Simulation summary

formula, space group, system, theory, remark, result, experiment
ScZr3O, #221, -, DFT-r2SCAN, -, free-carrier plasma frequency 4.2 eV; RMS Fermi speed 0.35 ×10⁶ m/s; density of states at the Fermi level for both spins 1.04 per eV per atom; electron–phonon coupling constant λ 0.80; electron–phonon transport coupling constant λ_tr 0.82; median phonon energy weighted by α_tr²F(ω)/ω 17 meV, -
Ca2VN3, #15, -, DFT-r2SCAN, -, ion-clamped dielectric constant 6.32; ε_ionic 10.2; n 2.51; birefringence 0.191; normal-incidence reflectance below the band gap 0.186; electronic polarizability 12.8 Å³ per formula unit, -
PrB2O4Cl, #2, -, DFT-r2SCAN, 4f levels left out, theoretical smallest valence-to-conduction band separation at the same k-point 5.73 eV, -
Ir2S3, #60, -, DFT-r2SCAN, -, highest polar LO phonon frequency 442 cm-1, -
Lu3AlO6, #148, n-type carriers, HSE06 with spin–orbit coupling, -, absolute Seebeck coefficient S(T = 300 K) at doping level N = 1e+18 cm⁻³ -374 μV K⁻¹; absolute Seebeck coefficient S(T = 300 K) at doping level N = 1e+19 cm⁻³ -186 μV K⁻¹; absolute Seebeck coefficient S(T = 300 K) at doping level N = 1e+20 cm⁻³ -57 μV K⁻¹, -
ZnGa2Te2Se2, #1, -, r²SCAN+rVV10, -, vib. free energy (50 K) 26 meV/atom; vib. free energy (100 K) 20 meV/atom; vib. free energy (200 K) -3 meV/atom; vib. free energy (298 K) -38 meV/atom; vib. free energy (600 K) -187 meV/atom; vib. free energy (1000 K) -445 meV/atom, -
K2PbO3, #62, -, DFT-r2SCAN, -, √⟨u_a²⟩ of O at 298 K 0.115 angstrom; root-mean-square displacement of oxygen atoms along b at 298 K 0.122 angstrom; r.m.s. amplitude of thermal vibration of O along the c-axis at T = 298 K 0.144 angstrom, -
TiRuRhGa, #216, holes, r²SCAN with spin–orbit coupling, "The undoped crystal's own electrons and holes change the coefficient by 10 μV/K or more up to 10²⁰ per cm³ at 300 K, up to 10²⁰ at 600 K and up to 10²⁰ at 900 K, and the second set's often at heavier doping and lower temperature too. Those values, of which some even have their sign reversed, hang on the overlap, and on giving electrons and holes the same relaxation time. HSE06 gives these bands a gap of 0.09 eV", absolute Seebeck coefficient S(T = 900 K) at doping level N = 1e+18 cm⁻³ -9 μV K⁻¹; absolute Seebeck coefficient S(T = 900 K) at doping level N = 1e+19 cm⁻³ -7 μV K⁻¹; absolute Seebeck coefficient S(T = 900 K) at doping level N = 1e+20 cm⁻³ 7 μV K⁻¹; absolute Seebeck coefficient S(T = 900 K) at doping level N = 1e+21 cm⁻³ 56 μV K⁻¹, -
BaAsF, #63, -, HSE06 with spin–orbit coupling, -, intrinsic carrier density at room temperature 1.4e+21 per cm³; intrinsic carrier density at 600 K 1.4e+21 per cm³; intrinsic carrier density at 900 K 1.4e+21 per cm³, -
Ag2MgSnSe4, #82, -, r²SCAN+rVV10, -, rms vibrational amplitude of silver along a single axis at T = 0 K 0.059 angstrom; rms vibrational amplitude of magnesium along a single axis at T = 0 K 0.063 angstrom; rms vibrational amplitude of tin along a single axis at T = 0 K 0.041 angstrom; rms vibrational amplitude of selenium along a single axis at T = 0 K 0.049 angstrom, -
Y5NiPb3, #193, -, DFT-r2SCAN, has imaginary modes, frequency of the most unstable phonon mode -32 cm-1; phonon cutoff frequency 189 cm-1, -
NaH6TeO6F, #146, -, DFT-r2SCAN, signs depend on the cell's orientation, NLO coefficient d33 -1.48 pm/V; NLO coefficient d22 0.27 pm/V; NLO coefficient d11 -0.15 pm/V; NLO coefficient d31 0.15 pm/V, -
ZrTi3Sb2P2, #156, -, DFT-r2SCAN, -, free-carrier plasma frequency 2.2 eV; RMS Fermi speed 0.32 ×10⁶ m/s; ω_log 23 meV; Allen–Dynes root-mean-square phonon frequency ω_2 28 meV; Eliashberg function moment 2∫ω α²F(ω) dω 120 meV²; λ-weighted median phonon energy 26 meV, -
ZnCoIrO6, #163, -, r²SCAN+U, -, vib. free energy (50 K) 72 meV/atom; vib. free energy (100 K) 70 meV/atom; vib. free energy (200 K) 63 meV/atom; vib. free energy (298 K) 48 meV/atom; vib. free energy (600 K) -31 meV/atom; vib. free energy (1000 K) -192 meV/atom, -
LiBeAs, #129, -, DFT-HSE06, -, ion-clamped dielectric constant 8.15; n 2.85; birefringence 0.312; normal-incidence reflectance below the band gap 0.231; electronic polarizability 7.28 Å³ per formula unit, -
Cs3Ba4(CO3)3F5, P63mc, -, DFT-r2SCAN, -, strongest IR peak position 1405 cm-1; infrared intensity I_IR of the strongest IR-active phonon 3098 km/mol; combined IR intensity of all vibrational modes 10773 km/mol; highest polar LO phonon frequency 1471 cm-1, -
Ag2ZnScF7, #44, n-type carriers, HSE06 with spin–orbit coupling, -, absolute Seebeck coefficient S(T = 600 K) at doping level N = 1e+18 cm⁻³ -515 μV K⁻¹; absolute Seebeck coefficient S(T = 600 K) at doping level N = 1e+19 cm⁻³ -319 μV K⁻¹; absolute Seebeck coefficient S(T = 600 K) at doping level N = 1e+20 cm⁻³ -140 μV K⁻¹, -
half-Heusler ThRhSb, -, -, r²SCAN+rVV10, -, rms vibrational amplitude of thorium along a single axis at T = 298 K 0.069 angstrom; rms vibrational amplitude of rhodium along a single axis at T = 298 K 0.091 angstrom; rms vibrational amplitude of antimony along a single axis at T = 298 K 0.074 angstrom, -
Co(IO3)2, P21, -, r²SCAN and HSE06, -, longitudinal piezoelectric e constant maximised over direction 1.30 C/m²; piezoelectric coefficient d_33 maximized over crystal orientation 46.4 pC/N; largest shear piezoelectric strain coefficient 37.4 pC/N; hydrostatic charge coefficient d_h (absolute value) 39.2 pC/N; largest longitudinal piezoelectric voltage constant 465 mV m/N; maximum thickness-mode electromechanical coupling coefficient k_t² 43.1 %, -
K2CaSi2O5(CO3), #182, -, DFT-r2SCAN, -, rms vibrational amplitude of potassium along a single axis at T = 0 K 0.059 angstrom; rms vibrational amplitude of calcium along a single axis at T = 0 K 0.048 angstrom; rms vibrational amplitude of silicon along a single axis at T = 0 K 0.042 angstrom; rms vibrational amplitude of carbon along a single axis at T = 0 K 0.053 angstrom; rms vibrational amplitude of oxygen along a single axis at T = 0 K 0.065 angstrom, -
RuMo2Se4, #2, -, HSE06 with spin–orbit coupling, -, "intrinsic thermopower along the most conductive direction at 600 K 126 μV K⁻¹; intrinsic thermopower along the most conductive direction at 900 K 118 μV K⁻¹; S (undoped, second-best conducting axis, 600 K) 112 μV K⁻¹; S (undoped, second-best conducting axis, 900 K) 111 μV K⁻¹; intrinsic thermopower along the third most conductive direction at 600 K 195 μV K⁻¹; intrinsic thermopower along the third most conductive direction at 900 K 134 μV K⁻¹", -
La3Ni4Ge4, #71, -, DFT-r2SCAN, -, rms vibrational amplitude of lanthanum along a single axis at T = 298 K 0.089 angstrom; rms vibrational amplitude of nickel along a single axis at T = 298 K 0.110 angstrom; rms vibrational amplitude of germanium along a single axis at T = 298 K 0.091 angstrom, -
LiMgAlF6, #150, -, DFT-r2SCAN, -, "r.m.s. amplitude of thermal vibration of F along the c-axis at T = 298 K 0.092 angstrom; u_rms,⊥c(F, 298 K) 0.088 angstrom", -
La2MnZrS6, #14, T = 600 K, DFT-r2SCAN, -, lattice component of thermal conductivity (κ_l) 0.94 W/(m·K); lattice thermal conductivity without isotope scattering 0.94 W/(m·K); lattice thermal conductivity κ_L for 100 nm grains 0.85 W/(m·K); lattice component of thermal diffusivity 0.52 mm²/s; constant-volume heat capacity 1.79 MJ/(m³ K); heat-capacity-weighted phonon–phonon linewidth in per cent of frequency 7.5, -
pure-silica chabazite (SiO2), #166, -, DFT-r2SCAN, without LO-TO splitting, highest optical phonon frequency at Γ 1232 cm-1, "SiO2 (rutile (stishovite), P42/mnm): highest zone-centre phonon 967 cm⁻¹ (Raman scattering)"
TaMoN, P4/nmm, -, DFT-r2SCAN, "Its bands change steeply within kT of the Fermi level, as in a semimetal, so the values depend strongly on where the functional puts the bands' edges", ω_p (E ∥ a) 6.6 eV; plasma energy along the c axis 2.0 eV, -
LaAs2, #14, -, r²SCAN with spin–orbit coupling, "The undoped crystal's own electrons and holes change the coefficient by 10 μV/K or more up to 10¹⁸ per cm³ at 300 K, up to 10¹⁹ at 600 K and up to 10²⁰ at 900 K, and the second set's often at heavier doping and lower temperature too. Those values, of which some even have their sign reversed, hang on the gap, and on giving electrons and holes the same relaxation time. r2SCAN usually makes a gap too narrow. HSE06 gives these bands a gap of 0.37 eV", undoped Seebeck coefficient at room temperature -5 μV K⁻¹; undoped Seebeck coefficient at 600 K -27 μV K⁻¹; undoped Seebeck coefficient at 900 K -35 μV K⁻¹, -
Ba4Bi2O, I4/mmm, electrons, r²SCAN with spin–orbit coupling, "The undoped crystal's own electrons and holes change the coefficient by 10 μV/K or more up to 10¹⁸ per cm³ at 600 K and up to 10¹⁹ at 900 K, and the second set's often at heavier doping and lower temperature too. Those values hang on the gap, and on giving electrons and holes the same relaxation time. r2SCAN usually makes a gap too narrow. HSE06 gives these bands a gap of 0.48 eV", absolute Seebeck coefficient S(T = 600 K) at doping level N = 1e+18 cm⁻³ -288 μV K⁻¹; absolute Seebeck coefficient S(T = 600 K) at doping level N = 1e+19 cm⁻³ -220 μV K⁻¹; absolute Seebeck coefficient S(T = 600 K) at doping level N = 1e+20 cm⁻³ -90 μV K⁻¹, -
Ca2Bi2Se5, #164, T = 600 K, r²SCAN+rVV10, -, median mean free path (MFP) of heat-conducting phonons 11 nm; v_median of heat-carrying phonons 1.6 km/s; median τ_ph (heat carriers) 6.3 ps, -
CrV2MoO6, #146, -, r²SCAN+U, -, vib. free energy (50 K) 72 meV/atom; vib. free energy (100 K) 71 meV/atom; vib. free energy (200 K) 65 meV/atom; vib. free energy (298 K) 52 meV/atom; vib. free energy (600 K) -22 meV/atom; vib. free energy (1000 K) -175 meV/atom, -
AgHg2AlSe4, I-42m, -, r²SCAN+rVV10 and r²SCAN, -, longitudinal piezoelectric e constant maximised over direction 0.59 C/m²; piezoelectric coefficient d_33 maximized over crystal orientation 14.7 pC/N; largest shear piezoelectric strain coefficient 32.2 pC/N; hydrostatic charge coefficient d_h (absolute value) 0.0 pC/N; largest longitudinal piezoelectric voltage constant 76.8 mV m/N; maximum thickness-mode electromechanical coupling coefficient k_t² 2.3 %, -
CdHPO3, #148, T = 600 K, DFT-r2SCAN, -, κ_L along a 1.2 W/(m·K); lattice thermal conductivity along [010] 1.2 W/(m·K); lattice thermal conductivity along the c axis 1.3 W/(m·K), -